formula; space group; system; method; result; experimental value
CoSc2RhTe2(112); P-4m2, No. 115; spin polarization neglected; DFT-r2SCAN; VBM depth below vacuum 3.55 eV; -
BaAg9; C2/m, No. 12; -; DFT-PBEsol; bulk modulus 73 GPa; -
Ag2ZnSiO4; P2_1/c, No. 14; -; DFT-r2SCAN; V/N 12.9 Å³ per atom; Ag2ZnSiO4 (Pc): volume = 12.98 Å³/atom (diffraction)
PdBr2; Pnma, No. 62; -; DFT-r2SCAN; heat of formation -0.41 eV/atom; PdBr2 (P21/c): formation enthalpy = -104.2 kJ/mol (298 K)